When Zr2InN (space group P63/mmc) (+2% biaxial strain in the (11-20) plane) is calculated with HSE12, the density of states within about 0.2 eV of the Fermi energy is 0.322 states/eV per atom, the energy difference ΔE with respect to the unstrained lattice is 12.72 meV per atom and the average in-plane stress (tensile positive) is 5.726 GPa. We ran PBEsol on BaMgRh$_{2}$N$_{2}$ (space group P4/mmm, no. 123) (using the CaMgRh$_{2}$N$_{2}$ cell parameters) (remark: without LO-TO splitting) and found that its top zone-centre optical mode is 815 1/cm. We ran PET-OMat-S (machine-learned potential) on GeS$_{2}$ (space group I$\bar{4}$2d, no. 122) (at 6 GPa) and found that its V/N is 20.4 Å³/atom. Experiment gives GeS2 (I-42d) at ambient pressure a volume of 22.88 Å³/atom (diffraction). We ran MS-PBEl on CaPb$_{2}$MoO$_{6}$ (space group C2/m, no. 12) and found that its effective mass of electrons is 0.85 m0. When MgAlInSe4 (space group Imma) is calculated with optB86b-vdW, the energy relative to the composition-weighted average of MgAl$_{2}$Se$_{4}$ and MgIn$_{2}$Se$_{4}$ in their Fd$\bar{3}$m forms is 12.36 meV per atom. We ran r2SCAN on TaSi (space group P2$_{1}$3, no. 198) and found that its bulk modulus is 203 GPa. When MgIn$_{2}$S$_{4}$ (space group P$\bar{4}$2m, no. 111) is calculated with PET-MAD-S 1.6 (machine-learned potential), the lowest zone-center optical phonon frequency (negative if imaginary) is 66.22 1/cm. When V$_{2}$H (space group C2/m, no. 12) is calculated with PET-OMAD-S (machine-learned potential), the V/N is 9.3 Å³/atom. When WC-type NbN (+4.5% shear, axes [11$\bar{2}$0] and [1$\bar{1}$00]) is calculated with AM05, the density of states within about 0.2 eV of the Fermi energy is 0.108 states/eV per atom, the direction-averaged ρλ is 51.16 10⁻¹⁶ Ω m², the energy difference ΔE with respect to the unstrained lattice is 12.95 meV per atom and the τ is 8.885 GPa. When ordered Si$_{0.125}$Ge$_{0.875}$ (space group P$\bar{4}$m2, no. 115) (-3% [110] uniaxial strain) is calculated with GFN1-xTB (tight binding), the V/N is 23.8 Å³/atom. We ran HISS on α-TiAu (+2.4% [001] uniaxial strain) and found that its density of states within about 0.2 eV of the Fermi energy is 0.337 states/eV per atom and its Fermi velocity averaged over the Fermi surface is 6.579 10⁵ m/s. We ran HSE06 on LiCuGa$_{2}$SeS$_{3}$ (space group Cm, no. 8) and found that its theoretical band gap is 2.15 eV. We ran r2SCAN on ordered In$_{0.25}$Ga$_{0.25}$Al$_{0.5}$Sb (space group Cm, no. 8) and found that its formation energy from the elements is -0.24 eV atom⁻¹. When SrBi$_{2}$ZrO$_{6}$ (space group R3, no. 146) (at 4 GPa) is calculated with AM05, the V/N is 15.0 Å³/atom. We ran r2SCAN on InGa2AlAs4 (space group Amm2) (-3% uniaxial strain along [100], other dimensions held) and found that its energy difference ΔE with respect to the unstrained lattice is 9.269 meV per atom and its stress along the uniaxial loading direction (positive for tension) is -4.207 GPa. When Si$_{2}$Al$_{3}$ (space group R$\bar{3}$m, no. 166) (using the Ga$_{2}$Al$_{3}$ cell parameters) is calculated with r2SCAN, the density of states within about 0.2 eV of the Fermi energy is 0.391 states/eV per atom, the free-carrier plasma energy averaged over all directions is 11.91 eV, the in-plane Drude plasma frequency is 12.05 eV, the c-axis Drude plasma frequency is 11.62 eV, the direction-averaged ρλ is 5.351 10⁻¹⁶ Ω m² and the (ρλ)_ab is 5.293 10⁻¹⁶ Ω m². When CsKPb$_{2}$O$_{3}$ (space group C2, no. 5) is calculated with r2SCAN, the effective mass of electrons is 0.55 m0. When Sc2SiTe (space group R-3m) (+2% biaxial strain in the (10-10) plane) is calculated with PBEsol, the V/N is 22.6 Å³/atom. When PbZn$_{4}$Se$_{2}$Te$_{3}$ (space group R3m, no. 160) is calculated with r2SCAN, the V/N is 29.3 Å³/atom. When B19 MoRh (space group Pmma, no. 51) is calculated with PBEsol, the S-wave velocity of the polycrystalline material is 3.617 km s⁻¹ and the Θ$_{D}$ (elastic) is 494.9 K. When MgSc2Au (space group Fm-3m) is calculated with r2SCAN-L, the formation energy from the elements is -0.38 eV atom⁻¹. When Zr$_{3}$Pt$_{3}$Ge$_{2}$C (space group I$\bar{4}$m2, no. 119) is calculated with PBEsol0, the theoretical direct gap E$_{g}$,dir is 1.677 eV. When SiGe$_{4}$C (space group P3m1, no. 156) is calculated with GAM, the V/N is 19.9 Å³/atom. We ran SevenNet-l3i5 (machine-learned potential) on FeCo$_{4}$Ni (space group P3m1, no. 156) and found that its lowest zone-center optical phonon frequency (negative if imaginary) is 79.37 1/cm. When Ti (space group P6/mmm) (-1.5% uniaxial strain along [0001]) is calculated with LDA (remark: without LO-TO splitting), the top zone-centre optical mode is 223 1/cm. When BaSrMgWO$_{6}$ (space group F$\bar{4}$3m, no. 216) is calculated with HSE06, the V/N is 12.9 Å³/atom. When Au$_{3}$PSe$_{4}$ (space group I$\bar{4}$2m, no. 121) is calculated with LDA+U (remark: without LO-TO splitting), the top zone-centre optical mode is 319 1/cm. We ran rev-vdW-DF2 on BaSi (space group Imma, no. 74) and found that its theoretical band gap is 0.00 eV. When InGaAl2N4 (space group P-42m) (at 2.5 GPa) is calculated with r2SCAN, the V/N is 11.7 Å³/atom. When IrB (space group Pnma, no. 62) is calculated with PBEsol, the electron-phonon coupling constant λ is 0.150 and the 300 K electron mean free path is 29.45 nm. When HfSnS$_{2}$Se$_{2}$ (space group C2/m, no. 12) is calculated with rev-vdW-DF2, the density of states within about 0.2 eV of the Fermi energy is 0.201 states/eV per atom. We ran DSH on CdLa$_{2}$PbO$_{6}$ (space group R3, no. 146) and found that its theoretical direct gap E$_{g}$,dir is 3.619 eV.